{"formula": "R8 Si", "case": "-2% biaxial strain in the (0001) plane", "lab value": "unstrained Si (diamond cubic, Fd-3m): highest zone-centre phonon = 520 cm⁻¹ (single crystal, micro-Raman)", "xc": "r2SCAN meta-GGA", "remark": "without LO-TO splitting", "highest-frequency Γ mode without LO–TO splitting [1/cm]": 503}
{"formula": "ordered HfS0.5Se1.5", "sg": "No. 156", "case": "+2.4% uniaxial strain along [11-20]", "lab value": "unstrained HfS0.5Se1.5 (alloy, P-3m1): band gap = 1.35 eV (300 K, optical absorption edge)", "xc": "HSE06 hybrid DFT", "computed minimum direct band gap [eV]": 1.824}
{"formula": "AlTaO4", "sg": "No. 15", "xc": "DFT (PBEsol)", "lowest zone-center optical phonon frequency (negative if imaginary) [1/cm]": 112.3}
{"formula": "BN", "sg": "No. 42", "lab value": "BN (hexagonal, AA' stacking, P63/mmc): highest zone-centre phonon = 1366 cm⁻¹ (Raman spectroscopy)", "xc": "rev-vdW-DF2", "remark": "without LO-TO splitting", "highest-frequency Γ mode without LO–TO splitting [1/cm]": 1342}
{"formula": "ordered Ge0.25Si0.75", "sg": "No. 156", "case": "-2% biaxial strain in the (10-10) plane", "xc": "PET-OMat-S (machine-learned potential)", "strain energy per atom [meV atom⁻¹]": 10.03, "mean in-plane stress σ∥ (positive = tensile) [GPa]": -3.852}
{"formula": "Ag2NiSn", "sg": "No. 6", "xc": "DFT (PBE)", "d_min(Sn–first shell) [Å]": 2.578, "longest Sn–neighbour distance in the first coordination sphere [Å]": 3.192}
{"formula": "gamma-Y2Si2O7", "sg": "P21/c", "xc": "DFT (PBEsol)", "energy relative to the C2/m phase [meV atom⁻¹]": 2.13}
{"formula": "BAlP2", "sg": "No. 115", "xc": "MACE-MPA-0 (machine-learned potential)", "lowest zone-center optical phonon frequency (negative if imaginary) [1/cm]": 162.5}
{"formula": "Ti3Pt3GeSi2", "sg": "No. 189", "case": "-1% biaxial strain in the (0001) plane", "xc": "r2SCAN meta-GGA", "strain perpendicular to the (0001) plane [%]": 1.007}
{"formula": "AgCrSe2", "sg": "No. 160", "case": "no spin", "xc": "DFT (PBEsol)", "calculated density [g cm⁻³]": 7.486, "average distance from each atom to its closest neighbor [Å]": 2.453}
{"formula": "HfTiNbN3", "sg": "I4mm", "case": "+3% biaxial strain in the (110) plane, other dimensions held", "xc": "DFT (PBEsol)", "computed band gap Eg [eV]": 0.00}
{"formula": "RuSe2", "sg": "No. 205", "xc": "DFT (PBEsol)", "lowest zone-center optical phonon frequency (negative if imaginary) [1/cm]": 135.7}
{"formula": "Ga4Al4P7As", "sg": "P3m1", "case": "+1% uniaxial strain along [0001]", "xc": "PBE+D3", "directionally averaged hole effective mass (harmonic mean) [m_0]": 0.280}
{"formula": "β-Ge3N4", "xc": "PET-OMat-S (machine-learned potential)", "energy relative to the Fd-3m phase [meV atom⁻¹]": -108.5}
{"formula": "TlGaSSe", "case": "sheet", "xc": "DFT-LDA", "computed band gap Eg [eV]": 0.36}
{"formula": "Co5AlSi2", "sg": "No. 55", "xc": "DFT (PBE)", "highest spin magnetic moment among all atomic sites [Bohr magnetons]": 0.600}
{"formula": "LiZnH2", "sg": "No. 123", "xc": "DFT (PBEsol)", "volume [Å³ per atom]": 8.9}
{"formula": "Na3Ag2NiO4", "sg": "No. 31", "xc": "PBE+U", "volume [Å³ per atom]": 14.2}
{"formula": "Zn5S4Se", "sg": "R3m", "case": "-1% uniaxial strain along [0001]", "xc": "DFT (PBEsol)", "mean strain normal to the load axis [%]": 0.251}
{"formula": "In2Ga2SSe3", "case": "sheet, +4.8% biaxial strain in its plane", "xc": "HSE06@PBE", "computed minimum direct band gap [eV]": 1.570}
{"formula": "B20 PtAl", "sg": "P213", "case": "at 9 GPa", "xc": "EAM (force field)", "volume [Å³ per atom]": 14.5}
{"formula": "ScHf2Nb", "sg": "No. 25", "xc": "PET-OMAD-S (machine-learned potential)", "volume [Å³ per atom]": 20.8}
{"formula": "KAlRu2O6", "sg": "Imm2", "case": "+0.5% biaxial strain in the (001) plane", "xc": "DFT-LDA", "volume [Å³ per atom]": 10.4}
{"formula": "β-tin-type InSb", "sg": "No. 119", "case": "-1% biaxial strain in the (001) plane", "lab value": "unstrained InSb (F-43m): volume = 33.85 Å³/atom (diffraction)", "xc": "DFT (PBEsol)", "volume [Å³ per atom]": 26.4}
{"formula": "Nb2MoGeSi5", "sg": "Cm", "xc": "PET-OMat-S (machine-learned potential)", "shear modulus (VRH average) [GPa]": 124.2, "VRH-averaged elastic modulus E [GPa]": 298.9}
{"formula": "SrCu2Sb2", "sg": "No. 129", "case": "+0.5% biaxial strain in the (001) plane", "lab value": "unstrained SrCu2Sb2 (P4/nmm): band gap = 0 eV (a metal, no gap)", "xc": "rev-vdW-DF2", "computed band gap Eg [eV]": 0.00}
{"formula": "CoPt2Ni", "sg": "No. 160", "xc": "PET-OMat-S (machine-learned potential)", "volume [Å³ per atom]": 13.6}
{"formula": "TiHf2O6", "sg": "No. 21", "case": "+2.4% shear strain between [100] and [010]", "xc": "DFT (PBEsol)", "computed minimum direct band gap [eV]": 4.429}
{"formula": "ordered InTe0.5Se0.25S0.25", "sg": "No. 156", "case": "P3m1 order with 12% unlike pairs", "xc": "PBE+D3(BJ)", "volume [Å³ per atom]": 31.3}
{"formula": "GeSi2N4", "sg": "P21/m", "case": "at 5 GPa", "xc": "vdW-DF-C09", "directionally averaged hole effective mass (harmonic mean) [m_0]": 1.068}
{"formula": "Pt3Pd5Ge8", "sg": "No. 6", "xc": "MACE-MPA-0 (machine-learned potential)", "volume [Å³ per atom]": 16.6}
{"formula": "LuFe2", "sg": "No. 227", "lab value": "ordered moment = 1.67 μB (for Fe, polarized neutron scattering)", "xc": "RPBE", "electronic density of states near the Fermi level (within about 0.2 eV) [states/eV per atom]": 0.868, "spin polarisation in the vicinity of the Fermi level [%]": 17.21, "highest spin magnetic moment among all atomic sites [Bohr magnetons]": 1.724}